Q: What does MACE-MPA-0 (machine-learned potential) give for Al5P2As3 in Imm2?
A: The volume per atom is 22.2 Å3/atom.

Q: What does DFT-r2SCAN give for PbHfO3 in P63/mmc?
A: The volume per atom is 14.5 Å3/atom.
Experiment gives PbHfO3 (Pbam) a volume of 13.97 Å³/atom (diffraction).

Task: estimate the HISS result for AuAl in P2_1/m (+1% strain applied along the [001] axis).
Answer: volume per atom 16.9 Å3/atom

Task: estimate the DFT-HSE06 result for Mg2ZnHgSe4 in Cm (-2% strain applied along the [100] axis).
Answer: volume per atom 26.0 Å3/atom

Q: What does PET-OMat-S (machine-learned potential) give for NbRuCoIr in F-43m?
A: The volume per atom is 14.5 Å3/atom.

Q: What does DFT-PBEsol give for wolframite-type iron tungstate (biaxially strained by +0.75% in the (001) plane)?
A: The volume per atom is 10.9 Å3/atom.
In experiments on unstrained FeWO4 (P2/c), the volume is 11.13 Å³/atom (diffraction).

Task: estimate the PET-OMat-S (machine-learned potential) result for Mo2Co5NiAl4 in I4/mmm.
Answer: volume per atom 12.1 Å3/atom

Q: What does optPBE-vdW give for Co4Al3Si in P4/mmm (at 10 GPa)?
A: The volume per atom is 10.9 Å3/atom.

Q: What does optPBE-vdW give for Ru2NiAl in Fm-3m?
A: The volume per atom is 13.1 Å3/atom.

Q: What does DFT-HSE06 give for In2HfBr2I4 in C2/m (-3% biaxial strain in the (100) plane)?
A: The volume per atom is 38.8 Å3/atom.

Task: estimate the PET-OMat-S (machine-learned potential) result for Hf3Ti3Ni4Zn2 in I4/mmm (I4/mmm configuration, 78% heteroatomic pairs).
Answer: volume per atom 15.5 Å3/atom

Q: What does r²SCAN+D3(BJ) give for Mo2Ta2S5Se3 in P3m1 (at 3 GPa)?
A: The volume per atom is 18.4 Å3/atom.

Q: What does TM give for Ga2B3N3P2 in I-4m2 (at 9 GPa)?
A: The volume per atom is 9.5 Å3/atom.

Q: What does PET-OMAD-S (machine-learned potential) give for NaLuTe2 in P3m1 (P3m1 order with 25% unlike pairs)?
A: The volume per atom is 29.1 Å3/atom.

Q: What does DFT-r2SCAN give for Ru3ZnSi2 in P4/mmm (at 6 GPa)?
A: The volume per atom is 12.4 Å3/atom.

Task: estimate the r²SCAN+D3(BJ)-ATM result for C10H6N4O4 in Fmmm.
Answer: volume per atom 9.5 Å3/atom
As measured, it has a volume of 9.86 Å³/atom (293 K, diffraction).

Task: estimate the DFT-HSE06 result for NbWNi2Rh2 in Imm2.
Answer: volume per atom 13.6 Å3/atom

Task: estimate the DFT-r2SCAN result for Sn4SiGe3 in Pmm2.
Answer: volume per atom 28.3 Å3/atom

Task: estimate the DFT-r2SCAN result for La3Ni2O6 in I4/mmm (at 8 GPa).
Answer: volume per atom 13.1 Å3/atom
In experiments on La3Ni2O6 (I4/mmm) at ambient pressure, the volume is 13.83 Å³/atom (298 K, diffraction).

Q: What does DFT-r2SCAN give for Sr2FeCuO4 in C2/m (at 3 GPa)?
A: The volume per atom is 14.4 Å3/atom.

Task: estimate the DFT-PBEsol result for Zr5VC6 in C2/m.
Answer: volume per atom 12.0 Å3/atom

Task: estimate the BEEF-vdW result for thortveitite-type scandium pyrogermanate (at 6 GPa).
Answer: volume per atom 12.4 Å3/atom

Task: estimate the DFT-PBEsol result for Ta4Co7Ag in R-3m (-2% strain applied along the [1-100] axis).
Answer: volume per atom 12.7 Å3/atom

Q: What does SevenNet-0 (machine-learned potential) give for W4CuAgGa2 in Pm (biaxially strained by +3% in the (001) plane) (remark: doubtful: it relaxed to a cell whose proportions differ from the given one's by over 8%)?
A: The volume per atom is 16.1 Å3/atom.